Simulation summary

As measured, undoped SrS (rock salt, Fm-3m) has a band gap of 4.3 eV (indirect).
Q: What does HSE06 give for a neutral Sr interstitial in rock-salt SrS in Fm-3m (32-atom cell)?
A: The computed widest gap near the Fermi level is 3.404 eV and the computed gap between filled and empty levels is 0.000 eV.

Task: estimate the HSE06 result for Ge_As (site 3 of 3) in Al6As5Sb in P-4m2, no. 115 (1/20 substitution).
Answer: computed widest gap near the Fermi level 1.601 eV and computed gap between filled and empty levels 0.000 eV

Q: What does r2SCAN0 give for Br_Cl (site 2 of 2) in TlCdCl3 (thallium cadmium chloride) in Imma, no. 74 (1/18 substitution)?
A: The computed widest gap near the Fermi level is 4.468 eV and the computed gap between filled and empty levels is 4.468 eV.

As measured, undoped AgAlS2 (I-42d) has a band gap of 3.13 eV (single crystal, room-temperature gap).
Q: What does MS0 give for Sb_S in chalcopyrite silver aluminum sulfide (1/16 substitution)?
A: The computed widest gap near the Fermi level is 1.261 eV and the computed gap between filled and empty levels is 0.298 eV.

Q: What does HSE06 give for Ga2AlBN4 in P-42m?
A: The computed widest gap near the Fermi level is 4.294 eV and the computed gap between filled and empty levels is 4.294 eV.

As measured, In2O3 (R-3c) has a band gap of 3.0 eV (corundum type, approximate).
Q: What does PBE0 give for corundum-type indium oxide in R-3c, no. 167?
A: The computed widest gap near the Fermi level is 3.533 eV and the computed gap between filled and empty levels is 3.533 eV.

Task: estimate the TPSS result for Ga2Al2P3Sb in C2, no. 5.
Answer: computed widest gap near the Fermi level 1.167 eV and computed gap between filled and empty levels 1.167 eV

Q: What does RS-DDH give for Pb3TeO4I2 in C2, no. 5?
A: The computed widest gap near the Fermi level is 2.867 eV and the computed gap between filled and empty levels is 2.867 eV.

Q: What does r2SCAN+rVV10 give for In4AlP2As3 in Cm, no. 8?
A: The computed widest gap near the Fermi level is 0.584 eV and the computed gap between filled and empty levels is 0.584 eV.

Task: estimate the TPSS result for Si substituting for Ga in GaPSe3Te in P1 (1 in 6).
Answer: computed widest gap near the Fermi level 0.919 eV and computed gap between filled and empty levels 0.000 eV

Task: estimate the PBEsol result for Fe_Mn in Rb2MnSe2 in Ibam, no. 72 (1/6 substitution) (remark: not the ground state; doubtful).
Answer: computed widest gap near the Fermi level 0.501 eV

Q: What does HISS give for neutral H_i in KCdFCl2 in P2_1/m, no. 11 (30 atoms per supercell)?
A: The computed widest gap near the Fermi level is 3.505 eV, the computed gap between filled and empty levels is 1.668 eV, the net spin moment of the cell is 1 μB and the largest spin moment on one atom is 0.325 μB.

Task: estimate the GW (G0W0@r2SCAN) result for InGaBAs3 in Imm2, no. 44.
Answer: computed widest gap near the Fermi level 0.460 eV and computed gap between filled and empty levels 0.460 eV

Task: estimate the PBE0 result for Bi2FeAlO6 in R-3, no. 148 (remark: not the ground state).
Answer: computed widest gap near the Fermi level 3.494 eV, computed gap between filled and empty levels 3.494 eV and largest spin moment on one atom 4.189 μB

In the lab, MgGeN2 (Pna21) shows a band gap of 4.28 eV (film, optical transmittance).
Q: What does PBEsol give for Ir_Ge in wurtzite-derived magnesium germanium nitride (1/8 substitution)?
A: The computed widest gap near the Fermi level is 0.837 eV and the computed gap between filled and empty levels is 0.283 eV.

Experimentally, ZrO2 (P42/nmc) has a band gap of 5.8 eV (tetragonal).
Q: What does GW (G0W0@HSE06) give for ZrO2 in P42/nmc?
A: The computed widest gap near the Fermi level is 6.128 eV and the computed gap between filled and empty levels is 6.128 eV.

Q: What does LDA give for MgSeO4 (magnesium selenate) in Pnma, no. 62?
A: The computed widest gap near the Fermi level is 3.460 eV and the computed gap between filled and empty levels is 3.460 eV.

Q: What does DD-PBE0 give for neutral S_Se in Y2SSeH2 in P-3m1, no. 164 (54 atoms per supercell)?
A: The computed widest gap near the Fermi level is 2.780 eV and the computed gap between filled and empty levels is 2.780 eV.

Task: estimate the HSE06 result for Sb_P (site 3 of 3) in In6GaP7 in R3, no. 146 (1/14 substitution).
Answer: computed widest gap near the Fermi level 1.328 eV and computed gap between filled and empty levels 1.328 eV

In experiments on undoped ZnS (2H, P63mc), the band gap is 3.91 eV (2 K, gap at Gamma).
Q: What does GW (G0W0@HSE06) give for Be substituting for Zn in wurtzite ZnS in P63mc (1 in 18)?
A: The computed widest gap near the Fermi level is 3.948 eV and the computed gap between filled and empty levels is 3.948 eV.

Q: What does HSE12 give for Se substituting for I in a sheet of ZrS2I2 (1 in 12)?
A: The computed widest gap near the Fermi level is 1.720 eV, the computed gap between filled and empty levels is 1.720 eV, the net spin moment of the cell is 1 μB and the largest spin moment on one atom is 0.491 μB.

Q: What does mTASK give for Bi_Cu in stannite-type Cu2HgSiTe4 (1/8 substitution)?
A: The computed widest gap near the Fermi level is 0.321 eV and the computed gap between filled and empty levels is 0.000 eV.

Experiment gives undoped BeO (P63mc) a band gap of 10.5 eV (300 K, average over anisotropy).
Task: estimate the r2SCANh result for Rh_Be in alpha-beryllium oxide (1/18 substitution).
Answer: computed widest gap near the Fermi level 3.101 eV, computed gap between filled and empty levels 3.101 eV, net spin moment of the cell 3 μB and largest spin moment on one atom 2.157 μB

In experiments on undoped In2Ge2O7 (C2/m), the band gap is 4.43 eV.
Task: estimate the HSE06 result for Ca_In in cubic indium germanate (1/8 substitution) (remark: doubtful: the k-mesh, or the interpolation on it, may be too coarse).
Answer: computed widest gap near the Fermi level 2.867 eV and computed gap between filled and empty levels 0.000 eV